Computed values

Ni4YZn2 (I4/mmm, No. 139); DFT-r2SCAN; volume per atom 13.5 A^3/atom
Ge2RhTi2 (P4/mbm, No. 127); DFT-r2SCAN; volume per atom 15.5 A^3/atom
full-Heusler Ga2LiRh; DFT-r2SCAN; volume per atom 13.6 A^3/atom; vs measured: volume 13.55 Å³/atom (diffraction)
CH6Cl3PZn (P1, No. 1); r2SCAN+rVV10; volume per atom 14.6 A^3/atom
Br2Cs2I2Mg (I4/mmm, No. 139); r2SCAN+rVV10; volume per atom 42.1 A^3/atom
C10H8F5O4Re (P-1, No. 2); r2SCAN+rVV10; volume per atom 10.0 A^3/atom
AsHf2 (Pnma, No. 62); DFT-r2SCAN; volume per atom 19.3 A^3/atom
MnPt3Zn2 (P4/mmm); DFT-r2SCAN; volume per atom 14.3 A^3/atom
K2MnO8P2 (P-3, No. 147); r2SCAN+U; volume per atom 14.1 A^3/atom
O15Sr3Ta5 (P4/mbm, No. 127); DFT-r2SCAN; volume per atom 13.3 A^3/atom
BiTiZr4 (C2/c, No. 15); DFT-r2SCAN; volume per atom 23.1 A^3/atom
F3Ni (C2, No. 5); r2SCAN+U; volume per atom 11.2 A^3/atom